BaIr2Cd5 (Immm) by LDA => density of states within about 0.2 eV of the Fermi energy 0.454 states/eV per atom
YbNiIn₂ (Cmcm), -1% strain applied along the [010] axis by PBEsol => density of states within about 0.2 eV of the Fermi energy 2.133 states/eV per atom, E_strained − E_unstrained 0.365 meV atom⁻¹, uniaxial stress (tension positive) -0.795 GPa
CaMn₂P₂ (I4/mmm), (001) in-plane biaxial strain of -0.5% by LDA => density of states within about 0.2 eV of the Fermi energy 0.781 states/eV per atom, spin polarization around the Fermi energy -28.02 %, maximum atom-resolved spin moment 0.917 μ_B; vs experiment: unstrained CaMn2P2 (P-3m1): ordered moment 4.2 μB (single crystal, for Mn, 6 K, single-crystal neutron diffraction)
VRuPdSi₃ (Pmm2), keeping the VRuCoSi₃ lattice by HSE03 => density of states within about 0.2 eV of the Fermi energy 0.327 states/eV per atom
Y₂In₂Ge₂N (I4/mmm) by MS2 => density of states within about 0.2 eV of the Fermi energy 0.348 states/eV per atom
Ti₂Pd₂Co₂ZnAl (P4̄m2) by r2SCAN => density of states within about 0.2 eV of the Fermi energy 0.457 states/eV per atom, Voigt–Reuss–Hill shear modulus 67.36 GPa, Young's modulus (Voigt–Reuss–Hill average) 180.1 GPa, second-order elastic constant C11 221.2 GPa, second-order elastic constant C12 166.9 GPa, second-order elastic constant C13 158.5 GPa
Ni₂Fe (P2/m) by optPBE-vdW => density of states within about 0.2 eV of the Fermi energy 0.912 states/eV per atom, spin polarization around the Fermi energy -62.46 %, maximum atom-resolved spin moment 2.571 μ_B
Ag₂CuAu₂ (I4mm) by r2SCAN (remark: doubtful) => density of states within about 0.2 eV of the Fermi energy 0.247 states/eV per atom
Hf₆AlGaN₂ (Amm2), +1.6% strain applied along the [001] axis by WC => density of states within about 0.2 eV of the Fermi energy 0.482 states/eV per atom
LaYNi₂Ge₄ (Amm2), (001) in-plane biaxial strain of +1.5% by PBEsol => density of states within about 0.2 eV of the Fermi energy 0.448 states/eV per atom, E_strained − E_unstrained 3.403 meV atom⁻¹, mean in-plane stress (negative in compression) 2.060 GPa
Cr₄N (Pm3̄m) by MS-PBEl => density of states within about 0.2 eV of the Fermi energy 1.262 states/eV per atom
Nb2Ga (I4/mmm) by OFR2 => density of states within about 0.2 eV of the Fermi energy 0.978 states/eV per atom, avg. Fermi velocity vF 2.648 10⁵ m/s